DFT results

Crystal	Symmetry	Case	Functional	Remark	Result	expt.
orthorhombic GaMg2PN4	Pmn21	under biaxial strain of +1.6% in the (001) plane, other dimensions fixed	r2SCAN+D3(BJ)	-	elastic strain energy 7.190 meV per atom; ⟨σ_∥⟩ (tension positive) 6.387 GPa	-
tetragonal CaNaP	P4/nmm	-	AK13	-	mean high-frequency relative permittivity 4.292; static refractive index n(0) averaged over directions 2.072	-
rhombohedral GaKH	R-3m	-	MACE-MPA-0 (machine-learned potential)	-	cell volume per atom 21.8 Å³/atom	-
L12 Pd3Fe	-	-	EAM (force field)	without LO-TO splitting	highest Γ-point phonon frequency 227 1/cm	-
monoclinic InSe (indium(II) selenide)	C2/m	-	MACE-MPA-0+D3(BJ) (machine-learned potential)	without LO-TO splitting	highest Γ-point phonon frequency 221 1/cm	InSe (gamma (layered), R3m): highest zone-centre phonon 227 cm⁻¹ (Raman)
tetragonal Ag2EuSi2	I4/mmm	-	HSE06	-	heat of formation -0.31 eV/atom	-
monoclinic MgCu2GeSSe3	Cm	2 GPa	HSE06	-	theoretical band-gap energy 1.55 eV	-
NiZrGe half-Heusler	-	-1.5% equibiaxial strain in (001)	r2SCAN	-	cell volume per atom 16.4 Å³/atom	-
tetragonal Al3ZnY4	P4/mmm	-	r2SCAN	-	heat of formation -0.46 eV/atom	-
ZrTi2S2Se4	C2/m	-	HSE06	-	theoretical band-gap energy 0.42 eV	-
A15 triniobium germanide	-	-0.75% axial strain in the [110] direction	r2SCAN+SOC	-	cell volume per atom 17.0 Å³/atom	unstrained Nb3Ge (Pm-3n): volume 17.25 Å³/atom (diffraction)
tetragonal YSc6N7	I4/mmm	-	HSE06	-	theoretical min. direct gap 0.942 eV	-
tetragonal CuAgYLa	P4mm	-	TPSS	-	DOS near E_F (about ±0.2 eV) 0.935 states/eV per atom; average electron speed at the Fermi level 3.640 10⁵ m/s	-
trigonal Ca2SrSe3	P-3m1	-	PBEsol	-	reciprocal of the direction-averaged inverse hole effective mass 0.383 m_e; G_H 32.49 GPa; polycrystalline Young's modulus (Hill) 80.05 GPa; C11 90.19 GPa; C12 25.69 GPa	-
tetragonal NbTaSi2As2	P4mm	-	r2SCAN	-	calculated density 8.229 g/cm^3; ⟨d_NN⟩ 2.609 Å; a 3.501 Å; c 7.900 Å; average distance from the Ta site to its 9 nearest neighbors 2.691 Å	-
C40 CrSi2	P6222	-3.6% uniaxial strain along [0001]	r2SCAN	-	a 4.404 Å; c 6.089 Å; calculated density 5.269 g/cm^3; ⟨d_NN⟩ 2.394 Å; minimum first-shell distance around Cr 2.395 Å; longest Cr–X distance (X = first-shell neighbor) 2.544 Å	unstrained CrSi2 (C40, P6222): density 5 g/cm³ (pycnometry); unstrained CrSi2 (hexagonal CrSi2 type, P6222): a = 4.428, c = 6.369 Å (300 K)
rhombohedral ZnMg3Se2Te2	R3m	same cell size and shape as Cd3ZnSe2Te2	HSE06	-	theoretical min. direct gap 2.055 eV	-
Ba2Pd2TeSe	C2/m	-	PBE0	-	theoretical band-gap energy 1.19 eV	-
tetragonal ScTaO4 (scandium orthotantalate)	I41/a	-	TASK	-	electron effective mass m* 1.68 m_e	-
hexagonal InTaTiC	P63mc	-	LAK	-	DOS near E_F (about ±0.2 eV) 0.337 states/eV per atom	-
tetragonal Ag2MgGeO4	I-4	-	optB88-vdW	doubtful	reciprocal of the direction-averaged inverse hole effective mass 2.656 m_e	-
Sb2CrO2Se3	I4/mmm	-	AM05	-	magnetization M 0.35 μ_B/atom	-
tetragonal SnTaBa2O6	P4/mmm	+1.5% axial strain in the [110] direction	r2SCAN	-	⟨ε_⊥⟩ -0.419 %	-
orthorhombic Ni5Ta	Cmmm	-1.5% equibiaxial strain in (001)	HISS	-	DOS near E_F (about ±0.2 eV) 0.381 states/eV per atom; elastic strain energy 5.531 meV per atom; ⟨σ_∥⟩ (tension positive) -5.218 GPa	-